When C5FeO5 (C2/c) at ambient pressure is measured, the volume is 16.01 Å³/atom (diffraction). Calculations on C5FeO5 [C2/c] (at 1 GPa) with rVV10 yield a mean atomic volume of 14.1 Å3/atom.